DFT results

Fe1 Ni5 in P-3m1, trigonal
functional: PET-OMat-S (machine-learned potential)
bulk elastic modulus: 175 GPa

Co2 Ni3 Si10 in Immm, orthorhombic
functional: PET-OMat-S (machine-learned potential)
bulk elastic modulus: 148 GPa

gallium mononitride (GaN)
functional: DFT-PBEsol
bulk elastic modulus: 188 GPa
measured: bulk modulus = 210 GPa (isotropic average of measured elastic constants)

Ba2 Cl2 N2 Si1 in C2/m, monoclinic, at a pressure of 2 GPa
functional: DFT-PBE
bulk elastic modulus: 40 GPa

Ni1 P1 Sc1 in F-43m, cubic
functional: DFT-PBEsol
bulk elastic modulus: 143 GPa

C1 Hf1 N1 Nb1 in P4/mmm, tetragonal
functional: DFT-PBEsol
bulk elastic modulus: 301 GPa

Mg4Bi2BrCl in P2/m
functional: DFT-PBE
remark: doubtful: the cells may differ in a second way, such as a distortion that only some of them made, so their differences needn't come from the stated change
bulk elastic modulus: 32 GPa

elemental ruthenium (Ru) in Fm-3m, cubic
functional: DFT (LDA)
bulk elastic modulus: 365 GPa
measured: Ru (P63/mmc): bulk modulus = 321 GPa

ThSbTe in P4/nmm
functional: SevenNet-0 (machine-learned potential)
bulk elastic modulus: 64 GPa

hessite (disilver telluride)
functional: DFT-PBEsol
bulk elastic modulus: 71 GPa
measured: bulk modulus = 66.48 GPa (monoclinic beta-Ag2Te, powder, 300 K, high-pressure XRD)

delta-niobium(III) nitride
functional: DFT-PBEsol
bulk elastic modulus: 335 GPa
measured: bulk modulus = 348 GPa

Ga5PAs4 in R3m
functional: SevenNet-l3i5 (machine-learned potential)
bulk elastic modulus: 62 GPa